DFT results

Formula; Space group; Case; Theory; Remark; Result; lab value
orthorhombic Ni3Ru; Pmmn; -; GGA-PBEsol; -; "lattice constant a 4.103 Å; unit cell dimension b 5.013 Å; lattice parameter c 4.322 Å; density 10.35 g/cc; nearest-neighbor distance averaged over all atoms 2.487 Å; separation of the closest pair of atoms 2.484 Å"; -
AgCuAl; -; (100) film, about 8 Å thick; GGA-PBE; doubtful; electronic density of states near the Fermi level (within about 0.2 eV) 0.293 states/eV per atom; -
orthorhombic CoTiSi (001); Pnma; 13.8 Å film; MACE-MPA-0 (machine-learned potential); -; γ_surf 2.78 J/m2; -
ZrTi2FeNi2; P21/m; -; GGA-PBEsol; -; mean atomic volume 14.0 Å3/atom; -
monoclinic Sr3P4; Cc; Ge_{P} (8-fold site), 1 in 16; GGA-PBE; doubtful: the moment doesn't fit the electron count, so bands are partly filled on this k-mesh; "total spin moment ms of the cell 0.553 Bohr magnetons; largest local spin magnetic moment μ_spin 0.156 Bohr magnetons"; -
trigonal ordered Ge0.25Si0.75 (11-20); P3m1; 5.8 Å film, hydrogen-capped; GGA-PBE; -; E_vac − E_CBM 2.89 eV; -
zinc-blende CdTe; F-43m; (110) surface, 13.8 Å film; GGA-PBEsol; -; valence band maximum below the vacuum level 5.25 eV; ionisation energy = 5.8 eV ((110) face)
orthorhombic TiGeSi (110); F222; 4.2 Å film; DFT-LDA; doubtful: it includes the strain energy of another functional's geometry; γ_surf 2.00 J/m2; -
Cs3Rb2Ca2As3; Imm2; -; AM05; doubtful: the gap is so narrow that the bands may be inverted; directionally averaged hole effective mass (harmonic mean) 0.614 m_e; -
monoclinic Ge3SSeTe; Cm; -; PET-OMAD-S (machine-learned potential); -; lowest optical phonon frequency at Γ (imaginary shown as negative) 66.58 cm-1; -
orthorhombic GaInPAs; C222; Ge_{Ga}, under -2.4% of biaxial strain in the (110) plane (on the ordered crystal's own axes), 1 in 8; GGA-PBE; -; "lattice constant a 5.696 Å; unit cell dimension b 6.010 Å; lattice parameter c 11.46 Å; average distance from the dopant site to its 4 nearest neighbors 2.482 Å; change in cell volume per atom 0.691 %"; -
α-cadmium sulphate (100); Pmn21; 6.5 Å film; GGA-PBEsol; -; E_vac − E_CBM 4.61 eV; -